First-principles data

| Formula | Symmetry | System | Functional | Remark | V/N [Å³/atom] | observed |
|---|---|---|---|---|---|---|
| Sn4SeS3 | Pm | -1.2% biaxial strain in the (010) plane | PBEsol | - | 23.5 | - |
| trigonal MgCd₅Te₆ | P3m1 | - | SevenNet-0 (machine-learned potential) | - | 36.1 | - |
| tetragonal Mo₂RhAl | P4/mmm | - | MACE-MPA-0 (machine-learned potential) | - | 14.9 | - |
| monoclinic Cd₆Se₅Te | C2/m | at a pressure of 2 GPa | PBEsol | - | 22.4 | - |
| 3R-AgAlO₂ | - | - | HSE06 | - | 11.0 | AgAlO2 (P63/mmc): volume = 11.09 Å³/atom (diffraction) |
| Fe2Co3Cu3 | P-4m2 | - | PET-OMat-S (machine-learned potential) | - | 11.4 | - |
| IrN2 | P21/c | -0.75% biaxial strain in the (100) plane | r2SCAN | - | 9.1 | - |
| orthorhombic MoPt₂Co | Cmcm | - | PBEsol | - | 13.8 | - |
| Ge4SiC | P3m1 | - | PET-MAD-S 1.6 (machine-learned potential) | - | 18.3 | - |
| rhombohedral Cs₃MoO₃Br₃ | R3 | - | PBEsol | - | 29.5 | - |
| LaYPt4Ni6 | Immm | spins alternating (010) planes | r2SCAN | doubtful | 15.8 | - |
| monoclinic C₄H₁₀F₄SnS₂ | P2₁/c | - | rVV10 | - | 10.6 | - |